Calculated properties

compound  symmetry  system  functional  remark  result  measured
Cd2S2SeZn  No. 156  at 6 GPa  PBEsol  -  wavenumber of the lowest-lying optical phonon at the Brillouin zone centre (negative if imaginary) 23.26 cm^-1  -
C2GeSi  No. 160  at 2 GPa  r2SCAN+rVV10  -  a 2.883 Å; c 39.12 Å; density 4.414 g/cm3; average nearest-neighbor distance ⟨dNN⟩ 1.842 Å; shortest bond length from C to its first coordination sphere 1.538 Å; largest C–ligand distance in the first coordination shell 1.845 Å  -
B3Ru2  No. 194  -  OFR2  -  average DOS within approximately ±0.2 eV of the Fermi level 0.201 states/eV per atom  -
SZn  No. 186  at 10 GPa  r2SCAN  -  mean atomic volume 17.7 A^3/atom  SZn (16-layer polytype, P63mc) at ambient pressure: volume = 19.78 Å³/atom (diffraction)
rhombohedral S  No. 148  +2.25% (0001) biaxial strain, out-of-plane dimension fixed  rev-vdW-DF2  -  electron effective mass m* 0.83 m0  -
C7H11NO4  P21  at 2 GPa  DD-r2SCANH  -  theoretical energy gap 8.27 eV  -
CoMoSi  No. 216  -  PBEsol  -  average DOS within approximately ±0.2 eV of the Fermi level 1.416 states/eV per atom; mean Fermi speed 1.844 10⁵ m/s; spin polarization near the Fermi level 29.18 %; largest on-site spin moment 0.313 μ_B  -
Cd4MgSTe4  No. 119  same cell size and shape as MgHg4STe4  PBEsol  -  bulk modulus 41 GPa  -
CSe2  Cmce  -  HSE12s  -  optical absorption threshold at 10 per micron 2.990 eV; power reflection coefficient at 589 nm 20.82 %; index of refraction n for 589 nm light 2.678; k (589 nm) 0.000; index of refraction n for 193 nm light 1.657; k (193 nm) 0.644  -
CaCd2MgSc8Zn4  No. 10  -  MACE-MPA-0 (machine-learned potential)  -  shear modulus (VRH average) 20.77 GPa; VRH Young's modulus 55.23 GPa; isotropic Poisson ratio (VRH) 0.330; longitudinal wave speed cL in a polycrystal 4.305 km/s; polycrystalline shear wave velocity 2.169 km/s; Debye characteristic temperature from elastic data 260.8 K  -
Si3V2Zr2  No. 12  -  r2SCAN  -  mean first-shell distance ⟨R⟩ for the Si site 2.503 Å  -
GaInO6ScTi  No. 146  -  PBEsol  -  average DOS within approximately ±0.2 eV of the Fermi level 0.421 states/eV per atom; spin polarization near the Fermi level 67.43 %; largest on-site spin moment 0.414 μ_B  -
LiMgRbTe2  No. 119  -  PBEsol  -  directionally averaged hole effective mass (harmonic mean) 0.753 m0  -
W4Ru2CoCu  Amm2  -  PBEsol  -  mean atomic volume 13.9 A^3/atom  -
Fe2Ni3Pd2  No. 12  -  vdW-DF  -  average DOS within approximately ±0.2 eV of the Fermi level 0.946 states/eV per atom; spin polarization near the Fermi level -72.46 %; largest on-site spin moment 2.876 μ_B  -
FeS  No. 194  -  PBEsol  -  formation energy from the elements -0.42 eV/atom  FeS (phase not stated): formation enthalpy = -95.06 kJ/mol (298 K)
Ba2InIrO6  No. 12  -  PBEsol  -  mean atomic volume 13.8 A^3/atom  Ba2InIrO6 (P-3m1): volume = 14.56 Å³/atom (diffraction)
SrOsF6  R-3m  -  PBEsol  doubtful: the cell is unstable against strain in DFT  stiffness matrix element C11 68.62 GPa; stiffness matrix element C12 62.38 GPa; stiffness matrix element C13 44.83 GPa; stiffness matrix element C33 123.5 GPa; stiffness matrix element C44 -13.07 GPa  -
CS2  Pa-3  -  rev-vdW-DF2  -  mean atomic volume 26.0 A^3/atom  -
Au2GeSe3  No. 9  -  sX-LDA  -  theoretical energy gap 1.37 eV  -
scheelite GdNbO4  -  under biaxial strain of -1.2% in the (001) plane  PBEsol  -  mean atomic volume 12.3 A^3/atom  -
paraelectric Al2BaO4  -  +2.4% uniaxial deformation along [0001], cell otherwise fixed  AK13  -  theoretical minimum direct band gap 6.778 eV  unstrained Al2BaO4 (P63): band gap = 5.8 eV (approximate)
AuCoCuNi2  No. 99  under biaxial strain of -0.8% in the (001) plane  PBEsol  -  a 2.628 Å; c 17.29 Å; density 12.15 g/cm3; average nearest-neighbor distance ⟨dNN⟩ 2.479 Å; shortest bond length from Au to its first coordination sphere 2.628 Å; largest Au–ligand distance in the first coordination shell 2.717 Å  -
cubic Laves phase Au2Pb  -  under biaxial strain of -1.5% in the (001) plane  EAM (force field)  without LO-TO splitting  highest optical phonon frequency at Γ 132 cm^-1  -